First-principles data

r²SCAN+U predicts that Fe9 Nb1 O16 (P3m1) has a volume of 11 Å³ per atom.

DFT (r2SCAN) predicts that B2 Ir3 Sr1 (P6/mmm) has a volume of 14 Å³ per atom.

DFT (r2SCAN) gives Cu2 Mn1 O4 (Imma) a volume of 10 Å³ per atom.

DFT (r2SCAN) predicts that Mg1 O7 Ra2 Si2 (P-42_1m) has a volume of 16 Å³ per atom.

DFT (r2SCAN) predicts that Fe1 Ni1 P1 (Pnma) has a volume of 11 Å³ per atom.

DFT (r2SCAN) predicts that CsNiCl3 (P63/mmc) has a volume of 27 Å³ per atom. As measured, it has a volume of 25.93 Å³/atom (100 K, diffraction).

DFT (r2SCAN) predicts that C1 Hf5 Zr4 (R-3m) (no spin) has a volume of 21 Å³ per atom.

DFT (r2SCAN) predicts that K3AgTe2 (R-3c) has a volume of 42 Å³ per atom.

DFT (r2SCAN) predicts that Fe1 Ga8 Ti2 (P4/mmm) has a volume of 15 Å³ per atom.

r²SCAN+D4 gives Bi2HgO2S2 (C2/m) a volume of 21 Å³ per atom.

DFT-PBE gives L10 NiZn a volume of 12 Å³ per atom. Experiment gives NiZn (P4/mmm) a volume of 12.19 Å³/atom (diffraction).

DFT (r2SCAN) predicts that bcc Nb has a volume of 18 Å³ per atom. As measured, it has a volume of 17.98 Å³/atom (diffraction).

r²SCAN+rVV10 gives Bi4 Fe6 O15 (R3m) a volume of 15 Å³ per atom.

r²SCAN+rVV10 predicts that Ac1 Br6 I1 Sn2 (P2_1/m) has a volume of 33 Å³ per atom.

r²SCAN+rVV10 predicts that Cs2HgZnCl6 (Fm-3m) has a volume of 27 Å³ per atom.

DFT (r2SCAN) predicts that Pb1 Pd1 Pt8 (I4/mmm) has a volume of 16 Å³ per atom.

r²SCAN+rVV10 gives Bi1 Br1 Te1 (Pnma) a volume of 34 Å³ per atom.

r²SCAN+rVV10 gives Cl2 Cs1 O2 Ta1 (P-62m) a volume of 22 Å³ per atom.

DFT (r2SCAN) predicts that Cd3 Pt4 Tb1 (I4/mmm) has a volume of 18 Å³ per atom.

DFT (r2SCAN) predicts that EuSbO4 (C2/c) has a volume of 13 Å³ per atom.

DFT (r2SCAN) gives OsBeSi (I4mm) a volume of 11 Å³ per atom.

DFT (r2SCAN) gives delafossite AgCrO2 (R-3m) a volume of 12 Å³ per atom. When AgCrO2 (R-3m) is measured, the volume is 11.90 Å³/atom (diffraction).

r²SCAN+D4 predicts that H6 N2 P4 S4 (P1) has a volume of 17 Å³ per atom.

DFT (r2SCAN) predicts that Gd2 Ni1 Pt1 (Amm2) has a volume of 22 Å³ per atom.

r²SCAN+rVV10 predicts that TlAg2AlS4 (I-4) has a volume of 23 Å³ per atom.

DFT (r2SCAN) gives B4 Np1 W1 (Pbam) a volume of 11 Å³ per atom.

r²SCAN+U predicts that Fe1 La1 Mn1 O6 Sr1 (R3) has a volume of 12 Å³ per atom.

hybrid DFT (HSE06) gives MnF3 (P6/m) a volume of 16 Å³ per atom. Experimentally, MnF3 (C2/c) has a volume of 12.55 Å³/atom (diffraction).

DFT (r2SCAN) predicts that MgNi11 (C2/m) has a volume of 11 Å³ per atom.

DFT (r2SCAN) gives Lu4 O5 S1 (C2/c) a volume of 14 Å³ per atom.

r²SCAN+rVV10 gives F2 I1 K1 Rb1 (I4/mmm) a volume of 25 Å³ per atom.

r²SCAN+rVV10 predicts that Fe1 Nb2 S4 (Pc) has a volume of 17 Å³ per atom.